Computed values

rhombohedral InGaS₃ (indium gallium sulfide) (R32), +1.6% biaxial strain in the (0001) plane by HSE06@PBE → calculated smallest direct gap 1.420 eV [experiment: unstrained InGaS3 (P61): band gap = 2.73 eV (imaging spectroscopic ellipsometry)]
cubic NbRu₂Ag intermetallic (Fm3̄m) by SevenNet-l3i5 (machine-learned potential) → volume 16.0 Å³/atom
rhombohedral Bi₂MnFeO₆ (bismuth manganese iron oxide) (R3), -3% biaxial strain in the (0001) plane by LDA → density of states within about 0.2 eV of the Fermi level 0.343 states/eV per atom, spin polarisation near the Fermi level -99.22 %, largest spin moment on one atom 3.451 μB
orthorhombic Ta₂ZnSn intermetallic (Pmmm), +0.8% biaxial strain in the (001) plane by LDA → calculated band gap 0.00 eV
W3MoS8 (Imm2), -1% biaxial strain in the (010) plane by PBE+D3(BJ) → hole mass (harmonic mean over directions) 0.701 m_e, energy relative to the unstrained cell 3.246 meV/atom, mean in-plane stress, positive in tension -3.059 GPa
orthorhombic GeZr₃O₈ (Amm2) by MACE-MPA-0 (machine-learned potential) → formation energy -2.96 eV/atom
SnO, sheet by r²SCAN (remark: without LO-TO splitting) → highest zone-center phonon 546 cm-1
Sb₂S₃ (antimony trisulfide), sheet by PBE (remark: without LO-TO splitting) → highest zone-center phonon 281 cm-1